formula  symmetry  system  method  work function [eV]  measured
Sn2GeSi  -  (010) film, about 8 Å thick (on the ordered crystal's own axes), with Pb for the outermost Ge  DFT-PBEsol  4.1  -
hcp metallic silver  No. 194  (0001) face, film 18.8 angstroms in thickness  DFT-PBEsol  4.6  Ag (fcc, Fm-3m): work function = 4.31 eV (thermionic)
Nb₂AsP  No. 44  (010) face, film 8.5 angstroms in thickness  DFT-PBEsol  4.6  -
PtCu₂  No. 139  (100) face, film 5.5 angstroms in thickness  DFT-PBEsol  5.3  -
Cu  Fm-3m  (111) surface, 16.4 Å film  DFT-PBEsol  4.9  work function = 4.9 eV (fcc, (111) face, STM local work function spectroscopy)
TaTiSi4  F222  (110) surface, 8.3 Å film  DFT-PBE  4.4  -
MoPtNi  No. 44  (100) face, film 5.4 angstroms in thickness  DFT-PBE  4.5  -
Au₃CuSn₄  No. 12  (100) face, film 16.1 angstroms in thickness  PBEsol+D3(BJ)  4.6  -